Computed values

Formula  Symmetry  Case  Theory  Remark  Bulk modulus [GPa]  lab value
SiGe  I-4m2  -  MACE-MPA-0 (machine-learned potential)  -  79  -
rock-salt TaC  Fm-3m  -  r2SCAN  -  340  bulk modulus 344 GPa (room-temperature experiment of Brown et al. 1966)
FeO3Sc  R3c  -  PET-OMat-S (machine-learned potential)  -  170  -
zinc(II) selenide  P63mc  lattice parameters set to ZnS values  PBE  -  108  unstrained ZnSe (zincblende, F-43m): bulk modulus 62 GPa (ultrasonic)
Al2BiLuO6  Fm-3m  -  MACE-MPA-0 (machine-learned potential)  -  199  -
ordered Ta0.5Nb0.5Mo  Pmmm  -  PET-OMat-S (machine-learned potential)  -  216  -
ordered AlP0.5As0.5  Pm  -  GFN1-xTB (tight binding)  -  69  -
Pb2GaNbO6  P4/mmm  -  PBEsol  -  179  -
Ca3S4V  Pm-3m  -  PBEsol  -  68  -
As2CaMg2  P-3m1  -  r2SCAN  -  55  -
CaLiP  P-62m  -  PBEsol  -  53  -
Ca2In2O5  C2/c  -  SevenNet-l3i5 (machine-learned potential)  -  101  -
fcc rhenium  -  -  LDA  -  404  Re (P63/mmc): bulk modulus 362.85 GPa (298 K)
Pb2CGe  P3m1  -  PET-MAD-S 1.6 (machine-learned potential)  -  55  -
ordered GaP0.25Sb0.75  P-43m  -  PBEsol  -  57  -
silicon-III  -  -  SCC-DFTB (tight binding)  -  101  bulk modulus 117 GPa (Si-III (bc8), pressure derivative fixed at 5, compression)
indium(III) nitride  P-6m2  -  GFN1-xTB (tight binding)  doubtful: the cell is unstable against strain in DFT  105  InN (wurtzite, P63mc): bulk modulus 139 GPa (from measured elastic constants)
AuPd2Sn  Ama2  -  SevenNet-l3i5 (machine-learned potential)  -  124  -
B2CoNi3  Fmm2  -  PET-OMat-S (machine-learned potential)  -  257  -
AlGaIn4N6  Cm  -  PET-MAD-S 1.6 (machine-learned potential)  -  156  -
ordered Hf0.75Zr0.25Se2  P-4m2  -  SevenNet-0 (machine-learned potential)  -  97  -
Li2S4SnTl2  Ibam  -  MACE-MPA-0 (machine-learned potential)  -  22  -
rocksalt yttrium monotelluride  Fm-3m  -  PBE  -  62  bulk modulus 67 GPa (powder, high-pressure energy-dispersive XRD)
Si2Sn  Cm  lattice parameters set to GeSi2 values  PET-MAD-S 1.6 (machine-learned potential)  -  132  -
MoReS2Te2  P3m1  -  PBE+D3(BJ)  -  58  -
face-centered cubic magnesium metal  -  -  PBEsol  -  37  Mg (P63/mmc): bulk modulus 34 GPa (polycrystal, 298 K, approximate)
AgMn2NiSb2  R3m  -  PET-OMat-S (machine-learned potential)  -  84  -
AlGeHSr  P3m1  -  r2SCAN  -  54  -
ordered InSe0.75S0.25  P3m1  -  PET-MAD-S 1.6+D3(BJ) (machine-learned potential)  -  30  -
ordered InP0.5As0.5  P-4m2  -  GFN1-xTB (tight binding)  -  60  -
CdLi2Pb  Fm-3m  -  PBE  -  33  -
ordered Cd0.5Zn0.5GeO3  R3  -  SevenNet-l3i5 (machine-learned potential)  -  110  -